Task: estimate the r²SCAN, for the best-conducting or the mean polarisation result for intermetallic BaCu$_2$ (P6/mmm).
Answer: lowest plasmon energy (best-conducting or mean polarization) 6.60 eV

Task: estimate the GGA-PBEsol result for ZnAl (P-6m2) (wavelength: 633, thickness: 10).
Answer: color coordinate b* 0.00, C* 0.00, total solar absorptance of a smooth, flat surface 9 %, T$_{vis}$ (daylight, 10 nm thick film) 10 %, width of the energy window where the principal components of Re ε differ in sign 0.00 eV and variation of reflectance R with polarisation at 633 nm 1 points

Task: estimate the GW (G0W0 from r²SCAN) result for Na2S (R3m) (start: r²SCAN).
Answer: theoretical band gap E$_g$ 4.40 eV

Task: estimate the r²SCAN result for coesite (silica) (C2/c).
Answer: atomic volume 11.5 Å³/atom
Measurements on it find a volume of 11.38 Å³/atom (diffraction).